First-principles data

Compound & Symmetry & System & Functional & Result & expt. \\
\hline
SiGe & P-6m2, No. 187 & - & PBEsol & a-axis lattice constant 3.902 Å; c lattice constant 6.442 Å; D_calc 3.937 g/cm³; average nearest-neighbor distance 2.378 Å; d_min(Si–first shell) 2.363 Å; maximum first-shell bond length around silicon 2.394 Å & - \\
Cr2TbBaO6 & P-1, No. 2 & - & PBE+U & a-axis lattice constant 5.546 Å; lattice parameter b 5.571 Å; c lattice constant 7.796 Å & - \\
CuLi3C2O6 & C2/m, No. 12 & under 12 GPa pressure & PBE & a-axis lattice constant 8.379 Å; lattice parameter b 4.951 Å; c lattice constant 5.330 Å; D_calc 3.375 g/cm³; average nearest-neighbor distance 1.523 Å; mean bond length between the Cu site and its 4 nearest neighbours 2.051 Å & - \\
TiHfSi4 & Amm2, No. 38 & (010)-plane biaxial strain: -3.6% & PBE & a-axis lattice constant 3.486 Å; lattice parameter b 3.714 Å; c lattice constant 13.62 Å; D_calc 6.378 g/cm³; average nearest-neighbor distance 2.515 Å; d_min(Hf–first shell) 2.643 Å & - \\
V6EuGe6 & P6/mmm, No. 191 & - & PBE+U & a-axis lattice constant 5.293 Å; c lattice constant 8.524 Å & - \\
GaScN2 & R-3m, No. 166 & (0001)-plane biaxial strain: +1% & PBEsol & a-axis lattice constant 3.136 Å; c lattice constant 14.68 Å; D_calc 5.684 g/cm³; average nearest-neighbor distance 2.174 Å; d_min(Sc–first shell) 2.209 Å; maximum first-shell bond length around scandium 2.209 Å & - \\
GeSb2Se4 & R-3m & - & rVV10 & a-axis lattice constant 4.096 Å; c lattice constant 37.59 Å; D_calc 5.765 g/cm³; average nearest-neighbor distance 2.835 Å & - \\
PdPtCo2O4 & C2/m & +2% biaxial strain in the (010) plane & LDA & a-axis lattice constant 12.05 Å; lattice parameter b 2.738 Å; c lattice constant 4.910 Å; D_calc 10.01 g/cm³; average nearest-neighbor distance 1.907 Å; d_min(Co–first shell) 1.869 Å & - \\
Sn3Ag2 & P-3m1, No. 164 & -1% uniaxial strain parallel to [11-20] & PBE & a-axis lattice constant 4.673 Å; c lattice constant 6.715 Å; D_calc 7.536 g/cm³; average nearest-neighbor distance 2.911 Å; d_min(Sn–first shell) 2.893 Å; maximum first-shell bond length around tin 3.667 Å & - \\
epsilon-SnCu3 & Pmmn, No. 59 & -1% uniaxial strain parallel to [001] & PBEsol & a-axis lattice constant 4.280 Å; lattice parameter b 5.465 Å; c lattice constant 4.735 Å; D_calc 9.277 g/cm³; average nearest-neighbor distance 2.604 Å; d_min(Sn–first shell) 2.691 Å & SnCu3 (Pmmn): a = 4.32, b = 5.49, c = 4.74 Å (diffraction, on the paper's own axes); unstrained SnCu3 (orthorhombic Cu3Ti type, Pmmn): density 8.9 g/cm³ \\
ZrNbPb2O6 & P4/mmm, No. 123 & - & PBE & a-axis lattice constant 4.136 Å; c lattice constant 8.278 Å; D_calc 8.145 g/cm³; average nearest-neighbor distance 2.223 Å; d_min(O–first shell) 2.014 Å; maximum first-shell bond length around oxygen 2.125 Å & - \\
Mg3S2Se & P-3m1, No. 164 & (11-20)-plane biaxial strain: -2% & LDA & a-axis lattice constant 3.648 Å; c lattice constant 8.864 Å; D_calc 3.455 g/cm³; average nearest-neighbor distance 2.546 Å; d_min(Se–first shell) 2.611 Å; maximum first-shell bond length around selenium 2.645 Å & - \\
hexagonal CuS & - & - & PBE & a-axis lattice constant 3.809 Å; c lattice constant 16.50 Å; D_calc 4.596 g/cm³; average nearest-neighbor distance 2.207 Å; d_min(S–first shell) 2.111 Å; maximum first-shell bond length around sulfur 2.360 Å & a = 3.808, c = 16.463 Å (hexagonal), density 4.6 g/cm³ (covellite) \\
Pt3S2Se4 & P-3m1 & - & PBE+D3(BJ) & a-axis lattice constant 3.706 Å; c lattice constant 14.32 Å; D_calc 9.407 g/cm³; average nearest-neighbor distance 2.476 Å & - \\
Ruddlesden-Popper TiSr2O4 & I4/mmm, No. 139 & - & r²SCAN & a-axis lattice constant 3.894 Å; c lattice constant 12.61 Å; D_calc 4.985 g/cm³; average nearest-neighbor distance 2.113 Å & a = 3.88, c = 12.6 Å (K2NiF4 type, X-ray diffraction), density 4.7 g/cm³ \\
ZrHfO4 & Pc, No. 7 & -0.8% uniaxial strain parallel to [001] & PBEsol & a-axis lattice constant 5.064 Å; lattice parameter b 5.048 Å; c lattice constant 5.198 Å; D_calc 8.341 g/cm³; average nearest-neighbor distance 2.064 Å; d_min(O–first shell) 2.033 Å & - \\
InBN2 & R3, No. 146 & under 10 GPa pressure & r2SCAN+D3(BJ) & a-axis lattice constant 5.053 Å; c lattice constant 18.08 Å; D_calc 5.745 g/cm³; average nearest-neighbor distance 1.614 Å; d_min(N–first shell) 1.403 Å; maximum first-shell bond length around nitrogen 1.531 Å & - \\
LiDy4MnCd2 & R-3m & - & PBEsol & a-axis lattice constant 5.166 Å; c lattice constant 25.32 Å; D_calc 7.975 g/cm³; average nearest-neighbor distance 3.091 Å & - \\
Sn2CaBaO6 & Fm-3m, No. 225 & - & PBE & a-axis lattice constant 8.260 Å; D_calc 6.021 g/cm³; average nearest-neighbor distance 2.236 Å & - \\
SrZn2Sb2 & P-3m1 & +3% uniaxial strain along [11-20] & r²SCAN & a-axis lattice constant 4.521 Å; c lattice constant 7.679 Å; D_calc 5.542 g/cm³; average nearest-neighbor distance 2.833 Å; d_min(Zn–first shell) 2.706 Å; maximum first-shell bond length around zinc 2.781 Å & unstrained SrZn2Sb2 (P-3m1): a = 4.5, c = 7.716 Å (polycrystal, powder X-ray diffraction) \\
Zn3Pt3Ge2 & Pm, No. 6 & (001)-plane biaxial strain: -2.4% & PBEsol & a-axis lattice constant 5.314 Å; lattice parameter b 3.874 Å; c lattice constant 6.010 Å; D_calc 12.44 g/cm³; average nearest-neighbor distance 2.523 Å; d_min(Ge–first shell) 2.492 Å & - \\
Pt2SSe3 & P21/m, No. 11 & -1% uniaxial strain parallel to [001] & PBE+D3(BJ) & a-axis lattice constant 4.846 Å; lattice parameter b 7.458 Å; c lattice constant 6.382 Å; D_calc 9.492 g/cm³; average nearest-neighbor distance 2.457 Å; d_min(Pt–first shell) 2.403 Å & - \\
SnSiO4 & Cc, No. 9 & - & PBE & a-axis lattice constant 12.25 Å; lattice parameter b 8.996 Å; c lattice constant 5.122 Å; D_calc 2.713 g/cm³; average nearest-neighbor distance 1.739 Å; β (conventional cell) 113.9 ° & - \\
TiZrO4 & I-4m2, No. 119 & - & PBEsol & a-axis lattice constant 3.886 Å; c lattice constant 10.13 Å; D_calc 4.409 g/cm³; average nearest-neighbor distance 1.978 Å & TiZrO4 (orthorhombic, Pbcn): density 5.15 g/cm³ (theoretical density from unit cell) \\